| compound | symmetry | case | method | calculated bandgap energy [eV] | observed |
|---|---|---|---|---|---|
| fluorite CaF₂ | - | -2.4% (001) biaxial strain | HSE06@PBE | 9.61 | unstrained CaF2 (fluorite, Fm-3m): band gap 12.0 eV |
| Nb₃Mo₃CoAg | R3 | -0.75% (0001) biaxial strain | GGA-PBE | 0.00 | - |
| Sc₂NBr₃ | Ibam | at 3 GPa | WC | 1.59 | - |
| LiAlI₄ | I4₁md | - | PBE+D3(BJ) | 1.17 | - |
| h-MgO | P63/mmc | - | GGA-PBE | 3.42 | MgO (NaCl type, Fm-3m): band gap 8.0 eV |
| Sn₂Ge₃Pb₇ | P3m1 | - | rSCAN | 0.00 | - |
| CsCl-type CsBr | Pm3̄m | - | GW (G₀W₀@PBE) | 6.37 | band gap 7.3 eV |
| perovskite CsCdF₃ | - | - | GW (G₀W₀@PBE) | 5.90 | - |
| γ-Mg₂GeO₄ | - | - | HSE | 5.15 | Mg2GeO4 (spinel, Fd-3m): optical gap 5.1 eV (film, spectroscopic ellipsometry) |
| ordered Ga₀.₅Al₁.₅O₃ | R3 | -1.5% (112̄0) biaxial strain | GGA-PBEsol | 4.92 | Ga0.5Al1.5O3 (alloy, R-3c): band gap 7.88 eV (film, XPS energy-loss onset) |
| Au₂BiScO₄ | P3̄m1 | -1.5% (0001) biaxial strain | HSE | 2.27 | - |
| ordered In₀.₅Al₀.₅P₀.₅Sb₀.₅ | Pmm2 | -2% (001) biaxial strain | HSE | 0.72 | - |
| Mg₃Y₂As₄ | P4̄3m | -0.75% (001) biaxial strain | GGA-PBE | 1.28 | - |
| TaMo | R3̄m | +3% (0001) biaxial strain | rev-vdW-DF2 | 0.00 | - |
| Bi₂OTeCl₂ | P4̄m2 | - | PBE0@PBE | 1.85 | - |
| NaI | Fm-3m | at 2 GPa | r²SCAN | 4.79 | NaI (Fm-3m) at ambient pressure: band gap 5.9 eV |